When thortveitite-type Cd2V2O7 is calculated with DFT (PBE), the volume per atom is 14.6 Å^3/atom. Measurements on Cd2V2O7 (P-1) find a volume of 12.79 Å³/atom (296 K, diffraction).
We ran HSE06@PBE on HfZrGe2O8 [Pmm2] (at 2 GPa) and found that its calculated bandgap energy is 2.49 eV.
We ran DFT (PBEsol) on CdCoO3 [P4/mmm, tetragonal] (at 6 GPa) and found that its cell parameter a is 3.590 Å, its c-axis length is 3.845 Å, its mass per unit volume is 7.349 g/cm^3, its average nearest-neighbor distance ⟨d_NN⟩ is 1.969 Å, its shortest Co nearest-neighbour distance is 1.795 Å and its distance from cobalt to the furthest atom in its first coordination sphere is 1.923 Å.
We ran PET-OMAD-S+D3(BJ) (machine-learned potential) on ZnSiN2 [R-3m] and found that its K_0 is 265 GPa.
When La2CH2 [I-4m2, tetragonal] is calculated with DFT (PBEsol), the volume per atom is 25.2 Å^3/atom.
When Cd3MgS2Se2 [P3m1, trigonal] is calculated with DFT (PBE), the mass per unit volume is 4.482 g/cm^3, the average nearest-neighbor distance ⟨d_NN⟩ is 2.578 Å, the cell parameter a is 4.249 Å, the c-axis length is 13.83 Å and the average distance from the Mg site to its 4 nearest neighbors is 2.591 Å.
When Sr2OBr2 [Cmmm, orthorhombic] is calculated with DFT (PBE) (remark: doubtful), the hole effective mass m_h* harmonically averaged over directions is 1.468 m_e.
We ran DFT (r2SCAN) on a sheet of TiWS2Se2 (remark: doubtful) and found that its electron work function is 6.01 eV.
When HfNb3N4 [Pmm2, orthorhombic] (+0.75% biaxial strain in the (010) plane) is calculated with DFT (PBEsol), the near-Fermi-level density of states (DOS, window half-width ≈ 0.2 eV) is 0.351 states/eV per atom, the strain energy is 2.386 meV per atom and the average in-plane stress (σ_xx + σ_yy)/2 (tensile > 0) is 5.084 GPa.
When In2GaAlSe6 [Cm] is calculated with MACE-MPA-0 (machine-learned potential) (remark: without LO-TO splitting), the highest-frequency Γ mode without LO–TO splitting is 250 cm^-1.
When K4CuCrS4 [I222, orthorhombic] is calculated with PET-OMat-S (machine-learned potential), the heat of formation is -0.90 eV per atom.
We ran DFT (PBEsol) on LiLaHfTiO6 [F-43m, cubic] (at 10 GPa) (remark: doubtful) and found that its hole effective mass m_h* harmonically averaged over directions is 1.374 m_e.
When MgGeO3 [C2/m, monoclinic] (-1.5% biaxial strain in the (001) plane) is calculated with DFT (PBEsol) (remark: doubtful), the hole effective mass m_h* harmonically averaged over directions is 4.118 m_e.
When Al3PAs2 [P3m1] is calculated with DFT (PBEsol), the volume per atom is 22.1 Å^3/atom.
When VCoSi [F-43m, cubic] (-2% biaxial strain in the (001) plane) is calculated with DFT (PBEsol) (remark: doubtful), the total (electronic + ionic) dielectric constant is 41.8.
When YCd3 [Fm-3m, cubic] (at 3 GPa) is calculated with DFT (PBEsol), the volume per atom is 21.0 Å^3/atom. When YCd3 (Fm-3m) at ambient pressure is measured, the volume is 25.45 Å³/atom (diffraction).